According to vdW-DF3-opt1, a neutral Sc vacancy (site 1 of 2) in Sc2S in P63mc (24-atom cell, Sc-rich) (remark: doubtful: it includes the strain energy of another functional's geometry) has an E$_{form}$ of 2.10 eV.
According to HSE06, the (110) surface of NiCuTe in F-43m (4.1 Å film) has an average DOS within approximately ±0.2 eV of the Fermi level of 0.744 states/eV per atom.
At the r2SCAN+rVV10 level, a sheet of HfSnPtS6 in P312 (1 layer) shows an IP of 6.87 eV.
At the PBEsol level, ordered Ge$_{2.5}$Si$_{1.5}$C(100) surface in Imm2, No. 44 (t$_{film}$ = 7.2 Å) shows an E$_{vac}$ − E$_F$ of 4.55 eV.
According to PBEsol, CoNi$_4$ in C2/m, No. 12 has a volume of 10.4 Å3/atom.
At the PET-OMAD-S (machine-learned potential) level, Ge substituting for Al in CuAlTe2 in I-42d (1 in 8) shows a ΔE$_{sub}$ of 1.33 eV.
At the BLYP level, GeCu2O4 in C2/c shows a largest atomic spin magnetic moment of 0.577 Bohr magnetons. When GeCu2O4 (I41/amd) is measured, the ordered moment is 0.89 μB (for Cu, 2 K, neutron powder diffraction).
At the SCAN level, the (100) surface of HfTiB4 in I-4m2 (9.5 Å film) (remark: doubtful: it includes the strain energy of another functional's geometry) shows a surface formation energy of 3.79 J m-2.
At the SevenNet-l3i5 (machine-learned potential) level, RhCo3Ni2 in P3m1 shows an elastic modulus C$_{44}$ of 60.18 GPa, an isotropic Poisson ratio (VRH) of 0.345, a longitudinal wave velocity of the polycrystalline aggregate of 5.794 km/s, an isotropic aggregate V$_S$ of 2.820 km/s and a Θ$_D$ (elastic) of 416.1 K.
According to PBEsol, Na$_2$TaNbSe$_3$Te in Cm, No. 8 has a volume of 21.0 Å3/atom.
At the PET-OMat-S (machine-learned potential) level, HfTa$_2$Te$_6$ in C2/m, No. 12 (remark: doubtful: it includes the strain energy of another functional's geometry) shows a ΔH$_f$ of -0.49 eV/atom.
At the BEEF-vdW level, Ag$_6$Al in C2/m, No. 12 shows an average DOS within approximately ±0.4 eV of the Fermi level of 0.270 states/eV per atom.
According to HSE06, a tin dopant on a platinum site (Sn$_\text{Pt}$) in Pt$_3$In$_7$ in Im$\bar{3}$m, No. 229 (substitution level 1/12) (remark: doubtful: it includes the strain energy of another functional's geometry) has a ΔE$_{sub}$ of 2.71 eV.
According to LDA, Hf$_6$InN(11$\bar{2}$0) surface in R$\bar{3}$, No. 148 (t$_{film}$ = 12.6 Å) has an E$_{vac}$ − E$_F$ of 3.84 eV.
According to PET-OMAD-S (machine-learned potential), Y substituting for Ti (8-fold site) in Ti5Si3 in P63/mcm (1 in 20) has a ΔE$_{sub}$ of 2.18 eV.
According to r2SCAN, Ba$_4$SrCa$_3$Te$_8$ in R$\bar{3}$m, No. 166 has a volume of 38.8 Å3/atom.
According to LDA, the (10-10) surface of SrZnO2 in P3121 (16.3 Å film) has a calculated E$_g$ (direct) of 2.260 eV. Experiment gives SrZnO2 (Pnma) a band gap of 3.95 eV (nanostructure, optical absorption edge).
According to PBEsol+DMFT, Sb substituting for Ni in NiSe in R-3m (1 in 14) has a largest paramagnetic-state d-shell local moment at long times of 0.122 Bohr magnetons and a maximum instantaneous local moment of a d shell of 1.073 Bohr magnetons.
At the PBEsol level, LaPdGa$_2$Si(100) surface in Imm2, No. 44 (t$_{film}$ = 6.3 Å) shows a surface formation energy of 1.33 J m-2.
At the r2SCAN level, PdZn$_5$(010) surface in Cmmm, No. 65 (t$_{film}$ = 17.3 Å) shows an E$_{vac}$ − E$_F$ of 4.52 eV.
According to r2SCAN+SOC, K2NiF4-type Cs$_2$AgF$_4$ in I4/mmm, No. 139 has an average DOS within approximately ±0.2 eV of the Fermi level of 0.449 states/eV per atom.
At the r2SCAN level, AlGaSrSe4 in P4/nbm, No. 125 shows an electron band mass of 0.33 m₀.
According to r2SCAN, MgAg$_8$Sn$_2$(110) surface in C2/m, No. 12 (t$_{film}$ = 11.8 Å) has a surface formation energy of 0.95 J m-2.
At the BEEF-vdW level, NiWO$_4$ in P2$_1$/c, No. 14 (remark: doubtful: it includes the strain energy of another functional's geometry) shows a ΔH$_f$ of -1.63 eV/atom. When NiWO4 (monoclinic, P2/c) is measured, the formation enthalpy is -1128.8 kJ/mol (298 K).
At the MACE-MPA-0 (machine-learned potential) level, ZrTiNi$_2$Ge$_2$(11$\bar{2}$0) surface in R3m, No. 160 (t$_{film}$ = 8.1 Å) shows a surface formation energy of 1.81 J m-2.
According to r2SCAN+D3(BJ)-ATM+SOC, an ultrathin sheet of InGaSTe in R3m, No. 160 (1-layer) has a directionally averaged hole effective mass (harmonic mean) of 0.178 m₀.
According to optB88-vdW, neutral interstitial carbon (C$_\text{i}$) in IrPd$_2$Zn$_5$ in I4/mmm, No. 139 (supercell of 32 atoms) has an average DOS within approximately ±0.4 eV of the Fermi level of 0.286 states/eV per atom.
At the HSE06 level, Mg$_2$Pb$_3$S$_3$Se$_2$(11$\bar{2}$0) surface in R3m, No. 160 (t$_{film}$ = 4.0 Å) shows a calculated E$_g$ (direct) of 3.158 eV.
According to r2SCAN, ullmannite-type IrSbSe in P2$_1$3, No. 198 has a length of lattice vector a of 6.230 Å. In the lab, it shows a = 6.184 Å (pyrite type, 298 K, ordered).
At the PBEsol level, a (001) film of LaPdIn2 (about 11 Å thick, with Zn for the outermost In) shows an E$_{vac}$ − E$_F$ of 3.91 eV.
According to sX-LDA, BeZn$_4$S$_5$(100) surface in I$\bar{4}$m2, No. 119 (t$_{film}$ = 5.6 Å) has an electron affinity of 3.94 eV.
According to HSE06, TaAu$_5$(100) surface in C2/m, No. 12 (t$_{film}$ = 6.0 Å) has a calculated energy gap of 0.00 eV.